DFT-LDA run on HfSiTe in P4/nmm, -1.5% uniaxial strain along [110] finished: calculated band gap = 0.00 eV
r2SCAN meta-GGA run on molybdenum niobium nitride (MoNb2N3) in P-62m finished: density of states within about 0.4 eV of the Fermi level = 0.337 states/eV per atom
GGA-PBEsol run on SiGe2C in P-4m2, uniaxial strain ε = +0.5% along [100] finished: volume = 16.4 Å³/atom
PW91 run on MoGeSi in Cm (remark: doubtful: it includes the strain energy of another functional's geometry) finished: formation energy = -0.24 eV/atom
DFT-LDA run on Cd4SSe3 in P3m1 (remark: doubtful: it includes the strain energy of another functional's geometry) finished: formation energy = -0.55 eV/atom
PW91 run on yttrium phosphide (YP) in Fm-3m finished: density of states within about 0.2 eV of the Fermi level = 0.109 states/eV per atom
SevenNet-l3i5 (machine-learned potential) run on In2AsP in P-4m2 finished: volume = 28.0 Å³/atom
DFT-LDA run on SiSn in Imm2 finished: volume = 25.7 Å³/atom
rev-vdW-DF2 run on ZrAlGeN in P-6m2, at a pressure of 1.5 GPa finished: lattice constant a = 3.345 Å, lattice constant c = 14.97 Å, density = 4.689 g/cm³, mean distance to the nearest neighbour = 2.423 Å, mean distance from the Zr site to its 3 nearest neighbours = 2.064 Å
GGA-PBEsol run on silver cadmium oxide (AgCdO2) in R-3m finished: density = 8.309 g/cm³, mean distance to the nearest neighbour = 2.316 Å, lattice constant a = 3.297 Å, lattice constant c = 16.06 Å, mean distance from the Ag site to its 6 nearest neighbours = 2.350 Å
r2SCAN meta-GGA run on magnesium titanium oxide (MgTiO3) in C2/m, +4.5% biaxial strain parallel to (001) (remark: without LO-TO splitting) finished: highest zone-center phonon frequency = 797 cm-1; vs expt.: unstrained MgTiO3 (R-3): highest zone-centre phonon 714 cm⁻¹ (powder, 293 K, Raman spectroscopy)
r2SCAN meta-GGA run on hafnium zirconium niobium nitride (HfZrNb2N4) in Pmm2, -1% biaxial strain parallel to (001) finished: calculated band gap = 0.00 eV